Computed values

r2SCAN meta-GGA gives La<sub>3</sub>Cu<sub>2</sub>Sn<sub>4</sub> (space group C2/m, No. 12) an average volume per atom of 26.7 A^3/atom. DFT (PBEsol) predicts that TiMnCo6 (space group P4/mmm) (+1.5% biaxial strain in the (001) plane) (remark: doubtful) has an average volume per atom of 10.7 A^3/atom. HISS predicts that Ba<sub>2</sub>PtCu (space group R3m, No. 160) has an average volume per atom of 38.1 A^3/atom. MACE-MPA-0 (machine-learned potential) predicts that Mg2V3O8 (space group C2/m) has an average volume per atom of 11.1 A^3/atom. r2SCAN meta-GGA predicts that Sr5CaCd4 (space group P4/mmm) (-2% biaxial strain in the (001) plane) has an average volume per atom of 35.3 A^3/atom. PET-OMat-S (machine-learned potential) gives La<sub>6</sub>CoSn<sub>2</sub> (space group P-62m, No. 189) (+0.75% isotropic strain within the (0001) plane) an average volume per atom of 30.9 A^3/atom. DFT (PBEsol) gives C<sub>4</sub>H<sub>7</sub>BrINS<sub>2</sub> (space group Cc, No. 9) an average volume per atom of 14.5 A^3/atom. In experiments on C4H7BrINS2 (Cc), the volume is 14.56 Å³/atom (293 K, diffraction). MACE-MPA-0 (machine-learned potential) gives LiBaOH (space group P4/nmm) an average volume per atom of 14.9 A^3/atom. r2SCAN meta-GGA gives GeSi<sub>13</sub> (space group Cm, No. 8) (at a pressure of 1.5 GPa) an average volume per atom of 20.0 A^3/atom. PET-OMat-S+D3(BJ) (machine-learned potential) gives In<sub>2</sub>GaTeSe<sub>2</sub> (space group Cm, No. 8) (-3% uniaxial deformation along [100]) an average volume per atom of 29.2 A^3/atom. r²SCAN+D3(BJ) gives CdSn<sub>3</sub>Zn<sub>2</sub>O<sub>6</sub> (space group Cmm2, No. 35) an average volume per atom of 16.9 A^3/atom. DFT (PBEsol) predicts that Ru<sub>3</sub>Ag<sub>2</sub>Co<sub>2</sub> (space group C2/m, No. 12) has an average volume per atom of 13.5 A^3/atom. rev-vdW-DF2 gives SbAs<sub>5</sub>S<sub>3</sub>Se<sub>6</sub> (space group Cm, No. 8) (-3% uniaxial deformation along [100]) an average volume per atom of 22.7 A^3/atom. DFT (PBEsol) predicts that RhSbTe (space group Pmn2<sub>1</sub>, No. 31) has an average volume per atom of 22.6 A^3/atom. r2SCAN meta-GGA gives NaP<sub>3</sub>O<sub>8</sub> (space group C2/m, No. 12) (-1% uniaxial deformation along [001]) an average volume per atom of 10.8 A^3/atom. PET-OMat-S (machine-learned potential) gives CaPt<sub>3</sub>B (space group P4mm, No. 99) an average volume per atom of 16.1 A^3/atom.